First-principles data

## GeSiO4 in Cmmm, -2% uniaxial strain along [100]
PBE results
volume: 8.7 Å^3/atom

## Na2PtC2 in P-3m1
PBEsol results
volume: 18.1 Å^3/atom

## CsK2MnF7 in P4/mbm
PBE+U results
volume: 17.8 Å^3/atom

## β-tridymite SiO2 in P6_3/mmc, -2% uniaxial strain along [1-100]
PBEsol results
volume: 17.0 Å^3/atom
observed: unstrained SiO2 (P63/mmc): volume = 15.23 Å³/atom (diffraction)

## Li2Al2SiGe3O12 in P1
PBE results
volume: 10.8 Å^3/atom

## tetragonal WO3 in P4/nmm
r²SCAN results
volume: 13.9 Å^3/atom
observed: volume = 13.83 Å³/atom (diffraction)

## Co3NiSi8 in C2/m, +0.5% biaxial strain in the (001) plane
PBE results
volume: 12.9 Å^3/atom

## RuCoPdSi6 in I4mm
PBE results
volume: 14.7 Å^3/atom